DFT results

| compound | symmetry | experiment | method | result |
|---|---|---|---|---|
| Mg5Ta3N8 | C2/m | - | r²SCAN | average volume per atom 10.4 Å3/atom |
| (001)-oriented calcium metavanadate surface | Pnma | - | r²SCAN | adsorption energy of atomic hydrogen on a surface anion -0.52 eV |
| rhombohedral germanium monotelluride | - | optical gap 0.8 eV (crystalline, approximate absorption edge, probably Burstein-shifted above the true gap) | HSE | calculated electronic band gap 0.75 eV |
| GeC6As2H18Cl4 | P21/c | - | r²SCAN+rVV10 | formation energy per atom -0.33 eV atom⁻¹ |
| Ca11Pt4In9 | Cmmm | - | r²SCAN | average volume per atom 25.7 Å3/atom |
| Sr2La2MgTi3O12 | P1 | - | HSE | calculated Eg (with SOC) 3.65 eV |
| GeSiO4 | P3121 | - | r²SCAN | calculated electronic band gap 5.25 eV |
| C15 UIr2 | - | - | r²SCAN | magnetic moment 0.69 μB per atom |
| Ba3SnO4 | P21/c | - | r²SCAN | mass density 5.79 g/cm^3; formation energy ΔEcp relative to the most competing phases 60 meV per atom; energy of cohesion 5.06 eV atom⁻¹ |
| α-tin(II) diphosphate | - | Sn2P2O7 (P-1): volume 15.01 Å³/atom (93 K, diffraction) | HSE | average volume per atom 16.3 Å3/atom |
| Cu2SnSe2S | Cc | - | the study of doping limits (r²SCAN, against HSE06's band edges) | p-type pinning energy relative to the VBM -0.41 eV; n-type Fermi-level pinning position below the conduction band edge -0.351 eV |
| (100)-oriented NaLi2In6 surface | Immm | - | r²SCAN | surface formation energy 0.41 J m-2 |